Calculated properties

[GGA-PBEsol] monoclinic ordered AgInTe1.5Se0.5 in C2, #5: theoretical bandgap energy = 0.00 eV
[HSE] orthorhombic Ga2AlPAs2 in Imm2, #44: theoretical bandgap energy = 2.01 eV
[LDA] monoclinic RbIBr in C2/m, #12: theoretical bandgap energy = 1.73 eV
[mBJ] orthorhombic Al3BSbAs3 in Amm2, #38: theoretical bandgap energy = 1.36 eV
[HSE] orthorhombic Ba3Zn2O5 in Immm, #71: theoretical bandgap energy = 1.50 eV
[PBEsol+D3(BJ)] triclinic ordered Si0.125Ge0.875O2 in P1, #1: theoretical bandgap energy = 3.29 eV
[HSE] rhombohedral ordered CdS0.2Se0.2Te0.6 in R3m, #160, uniaxial strain ε = -1.6% along [0001]: theoretical bandgap energy = 1.05 eV
[vdW-DF-C09] Rb2PdTe2 in Immm: theoretical bandgap energy = 0.47 eV
[DD-RSH-CAM] C2HgN2S2 in C2/m: theoretical bandgap energy = 4.77 eV
[r²SCAN] rhombohedral Rb3K3TeS2Se3 in R3, #146, uniaxial strain ε = -0.75% along [1-100]: theoretical bandgap energy = 1.13 eV
[HISS] tetragonal PtPdSi4 in P4/mmm, #123, at a pressure of 10 GPa: theoretical bandgap energy = 0.00 eV
[HSE] tetragonal Co4Si in I4/m, #87, uniaxially strained by -1.5% along [001], zero transverse strain: theoretical bandgap energy = 0.00 eV
[HSE] tetragonal ordered Hg0.5Zn0.5SnSb2 in I-4, #82, applied [110]–[001] shear of +1.5%: theoretical bandgap energy = 0.00 eV
[WC] monoclinic Ba3Cd2Sb4 in C2/m, #12: theoretical bandgap energy = 0.00 eV
[MGGAC] CsKNa2Te2 in P4mm: theoretical bandgap energy = 3.26 eV
[HISS] trigonal Os3As2 in P-3m1, #164, applied [0001]–[11-20] shear of +3%: theoretical bandgap energy = 0.00 eV
[HSE] monoclinic ordered Ba0.5Sr0.5CdF4 in Cm, #8: theoretical bandgap energy = 5.69 eV
[HSE] rhombohedral ordered In0.75Al0.25P in R3m, #160, lattice fixed to that of In3AlAs4: theoretical bandgap energy = 1.19 eV [observed: In0.75Al0.25P (alloy, P63mc): band gap 2.05 eV (nanostructure, 300 K, cathodoluminescence)]
[HSE] hexagonal LaIr3Rh2 in P6/mmm, #191: theoretical bandgap energy = 0.00 eV
[HSE] trigonal ordered VS0.5Te1.5 in P-3m1, #164: theoretical bandgap energy = 0.00 eV
[HSE] tetragonal YZnPO in P4/nmm, #129: theoretical bandgap energy = 2.06 eV
[GGA-PBEsol] rhombohedral Al2B3P4As in R3m, #160: theoretical bandgap energy = 0.20 eV
[HSE06+D3(BJ)] monoclinic VF2Cl2 in P2/c, #13, at a pressure of 4.5 GPa: theoretical bandgap energy = 1.85 eV
[HSE] Ga2AlBP4 in P3m1, -1.5% biaxial strain in the (10-10) plane: theoretical bandgap energy = 1.26 eV
[HSE12] monoclinic NOCl in P2_1/c, #14, at a pressure of 2 GPa: theoretical bandgap energy = 3.12 eV
[HSE] hexagonal Pt2Ge in P6_3/mmc, #194: theoretical bandgap energy = 0.00 eV
[HISS] Mg2Cd4S3Se3 in Cm: theoretical bandgap energy = 1.76 eV
[HSE] Al5P3As2 in R3m: theoretical bandgap energy = 2.07 eV
[GGA-PBEsol] Sr3La2O5Te in P4/mmm: theoretical bandgap energy = 0.54 eV
[HSE] hexagonal Fe3GaSi2 in P6/mmm, #191, ε_biax = +0.8% in the (0001) plane: theoretical bandgap energy = 0.00 eV
[r²SCAN] tetragonal Zr4Au3In in P4/mmm, #123: theoretical bandgap energy = 0.00 eV
[r²SCAN] rhombohedral Ga5N3As2 in R3m, #160, ε_biax = +1% in the (10-10) plane: theoretical bandgap energy = 0.00 eV